First-principles data

We ran AM05+SOC on Ga3Co2 (No. 164) and found that its computed band gap is 0.00 eV.
When ordered Mg0.75Cd0.25Te (No. 215) is calculated with HSE06, the computed band gap is 2.70 eV. Experimentally, Mg0.75Cd0.25Te (alloy, F-43m) has a band gap of 2.8 eV (film).
When HgCd3SSeTe2 (No. 8) is calculated with HSE06, the computed band gap is 0.98 eV.
We ran DD-RSH-CAM on NaCd2AlS4 (I-42m) (on the lattice of AgCd2AlS4) and found that its computed band gap is 4.10 eV.
When NaCl-type magnesium selenide (+3.6% [001] uniaxial strain) is calculated with r2SCAN, the computed band gap is 2.26 eV. Measurements on unstrained MgSe (zincblende, F-43m) find a band gap of 4.0 eV.
We ran HSE06 on SrCu2O2 (I41/amd) (-2% uniaxial strain along [001]) and found that its computed band gap is 3.21 eV. When unstrained SrCu2O2 (I41/amd) is measured, the band gap is 3.3 eV.
We ran MS2 on AlIn3SbAs3 (No. 25) (lattice fixed to that of In3AlSbP3) and found that its computed band gap is 0.69 eV.
We ran HSE06+D3(BJ) on PtSnS3Se (No. 8) (+2% [001] uniaxial strain) and found that its computed band gap is 1.10 eV.